Computed values

We ran r2SCAN+U on Cu2ScO4 [C2/c] and found that its formation enthalpy is -1.84 eV per atom.

When Nb₃Te₂ [I4/mmm, tetragonal] is calculated with r2SCAN+rVV10, the density ρ is 7.86 g/cm^3, the decomposition energy (negative if stable) is 0 meV/atom, the E_coh per atom is 5.48 eV per atom and the electronic DOS g(EF) is 0.51 per eV per atom.

When HfNi₂Al₅ [I4/mmm, tetragonal] is calculated with the Boltzmann equation for a metal (on r2SCAN's electron-phonon coupling, with PBEsol's spin-orbit correction), the r2SCAN electron mean free path at 300 K, including any spin-orbit correction is 13.9 nm, the r2SCAN electron-phonon resistivity at 300 K, SOC-corrected where applicable is 13.15 micro-ohm cm, the ρ(300 K) for 8 nm × 8 nm wire (r2SCAN, SOC-corrected where applicable) is 25.0 micro-ohm cm, the Drude scattering time τ at 300 K is 20.4 fs, the ratio of worst-direction to best-direction resistivity in r2SCAN, after any SOC correction is 2.43 and the lowest principal value of ρe-ph at 300 K from r2SCAN with any correction for spin-orbit interaction is 10.57 micro-ohm cm.

We ran DFT (r2SCAN) on Pr₃Pt₈Ga₃ [C2/m, monoclinic] and found that its formation enthalpy is -1.02 eV per atom.

When TaRuSb [F4̄3m, cubic] (gap: HSE06, wavelength: 365, period: 100, width: 30, height: 100) is calculated with r2SCAN with the gap of HSE06, with independent particles, the film n at 365 nm is 4.31 and the extinction coefficient κ of the film at a wavelength of 365 nm is 2.78.

We ran Boltzmann equation in r2SCAN on KNaTiO3 [C2/c] and found that its proportion of κL due to wave-like phonon tunnelling at 300 K (Boltzmann equation, r2SCAN) is 9.81 %, its r2SCAN anisotropy ratio (max/min) of the lattice thermal conductivity κL at 300 K is 2.04, its minimum over directions of the r2SCAN lattice thermal conductivity (LTC) at 300 K is 3.00 W m⁻¹ K⁻¹, its mean relative phonon linewidth at 300 K (r2SCAN) is 3.1 % and its average lattice thermal conductivity at 300 K from the Boltzmann transport equation with r2SCAN is 4.03 W m⁻¹ K⁻¹.

When Ni4Sb3Te5 [R3] is calculated with phonons alone in r2SCAN, at 300 K, the electronic mean free path ℓ at T = 300 K calculated with r²SCAN is 6.7 nm.

When the (011̄2) face of SrBiFeTiO₆ [R3, rhombohedral] is calculated with DFT (r2SCAN), the surface energy σ is 1.03 J/m².

When defect chalcopyrite CdGa₂Se₄ [I4̄, tetragonal] is calculated with HISS, the calculated HISS band gap is 2.78 eV and the calculated Eg^dir − Eg (HISS) is 0.00 eV. When it is measured, the band gap is 2.43 eV.

When the (010) face of SrLaMgTaO₆ [Pc, monoclinic] is calculated with DFT (r2SCAN), the surface energy σ is 1.37 J/m².

We ran DFT (r2SCAN) on Rb₂CdO₂ [Pbcn, orthorhombic] and found that its formation enthalpy is -1.25 eV per atom.

When Sb3TeSe2 [P-3m1] is calculated with HSE06, intrinsic part, bands filled at 300 K, the spin-Hall conductivity (SHC) at the HSE06 level is 95 ħ/e S/cm and the HSE06 spin Hall conductivity with spin polarization parallel to the spin current is 29 ħ/e S/cm.

We ran r2SCAN+U on Mn13Fe11O32 [P-1] and found that its bulk modulus B0 is 168 GPa.

When Sr₂ZnAl [Amm2, orthorhombic] is calculated with r2SCAN+rVV10, the net magnetization is 0.00 μ_B/atom.

When LaCdSbO [P4/nmm, tetragonal] is calculated with full matrix elements in PBEsol, on HSE06's bands, the electron mobility calculated with full electron–phonon matrix elements is 28 cm2/V·s.

When Mo₅B₃ [I4/mcm, tetragonal] is calculated with DFT (r2SCAN), the r.m.s. velocity on the Fermi surface is 5.40 10⁵ m/s, the a-axis plasma energy ħω_p is 5.37 eV, the b-axis plasma frequency is 5.37 eV and the ħω_p,c is 5.96 eV.

When HfTi7N8 [Fm-3m] is calculated with r2SCAN+DMFT at 600 K with no U on the anions, paramagnetic, from the conductivity under 0.5 eV, the ħω_p (DMFT, σ(ω) integrated from 0 to 0.5 eV) is 7.18 eV.

We ran DFT (r2SCAN) on Na₂Ti₆O₁₃ [C2/m, monoclinic] and found that its elastic shear modulus is 39 GPa and its modulus of elasticity in tension is 106 GPa.

When Li₂SrGeTe₄ [I4̄2m, tetragonal] is calculated with perturbation theory (r2SCAN), the electronic dielectric constant supplied to AMSET is 6.9.

When CuNbO₃ [C2/m, monoclinic] is calculated with DFT (r2SCAN), the density ρ is 4.93 g/cm^3, the decomposition energy (negative if stable) is 32 meV/atom and the E_coh per atom is 5.91 eV per atom.

When Sm₅Pt₂Te₂ [Cmcm, orthorhombic] is calculated with DFT (r2SCAN) (remark: 4f moments left out), the net magnetization is 0.00 μ_B/atom.

When Li2CaGeO4 [I-42m] is calculated with hybrid DFT (HSE06), the static εr is 9.7.

When the (110) face of Ta₃Be₂ [P4/mbm, tetragonal] is calculated with DFT (r2SCAN), the surface energy σ is 2.97 J/m².

When Ta₂V₂CN [Cm, monoclinic] is calculated with DFT (r2SCAN), the density ρ is 11.12 g/cm^3, the decomposition energy (negative if stable) is 116 meV/atom and the electronic DOS g(EF) is 0.53 per eV per atom.